Calculations on In5AlN3Sb3 (Amm2) with DFT (PBEsol) yield a minimum optical phonon frequency ω_min at the Γ point (imaginary modes negative) of -205.9 cm-1.
With PET-OMat-S (machine-learned potential), we obtain for scandium zirconium tantalum nitride (Sc2ZrTaN4) (P2/m, monoclinic) a Hill-averaged shear modulus GH of 151.8 GPa, a polycrystalline Young's modulus (Hill) of 374.1 GPa, a VRH Poisson's ratio of 0.232, an isotropic aggregate VP of 7.553 km/s, a polycrystalline shear wave velocity of 4.462 km/s and a θD from elastic constants of 654.3 K.
With DFT (r2SCAN), we obtain for MgV2O5 (Cmcm) (+1.12% shear strain between [001] and [100]) an avg. NN distance rNN of 1.804 Å, a shortest V nearest-neighbour distance of 1.633 Å and a longest V–neighbour distance in the first coordination sphere of 1.633 Å.
With DFT-LDA, we obtain for barium strontium niobium oxide (Ba3SrNb2O9) (P-3m1, trigonal) (under +4.5% shear between [0001] and [11-20]) a calculated smallest direct gap of 2.803 eV.
With DFT (r2SCAN), we obtain for anti-K2NiF4-type K4OBr2 (uniaxial strain ∥ [110]: +2%) a strain energy Es of 0.785 meV atom⁻¹ and a uniaxial stress (+ tensile, − compressive) of 0.442 GPa.
Calculations on LiLaPt2Al2 (P-3m1) with LAK yield a DOS near EF (about ±0.2 eV) of 0.607 states/eV per atom.
With DFT (r2SCAN), we obtain for lanthanum zinc germanide (LaZnGe) (P63/mmc, hexagonal) a bulk modulus K of 77 GPa.
Calculations on AlIn2BN4 (R3m, rhombohedral) with hybrid DFT (HSE06) yield a cell volume per atom of 11.7 Å3/atom.
With rVV10, we obtain for C3H5N3O8 (Cmc21) a cell volume per atom of 10.0 Å3/atom. Experiment gives it a volume of 10.48 Å³/atom (293 K, diffraction).
With DFT-LDA, we obtain for lanthanum manganese copper silicide (La2MnCuSi4) (Amm2, orthorhombic) a total magnetic moment per atom of 0.32 Bohr magnetons per atom.
Calculations on TiCuNS (R-3m, rhombohedral) (P = 16 GPa) with DFT (r2SCAN) yield a lattice parameter a of 3.403 Å, a cell parameter along the c axis of 27.96 Å, a density ρ of 5.595 g/cm^3, an avg. NN distance rNN of 2.101 Å, a shortest Ti nearest-neighbour distance of 1.974 Å and a longest Ti–neighbour distance in the first coordination sphere of 1.996 Å.
Calculations on Ca3HfRh8 (P3m1) with MACE-MPA-0 (machine-learned potential) yield a C44 of 30.53 GPa, a VRH Poisson's ratio of 0.348, an isotropic aggregate VP of 4.548 km/s, a polycrystalline shear wave velocity of 2.198 km/s and a θD from elastic constants of 282.9 K.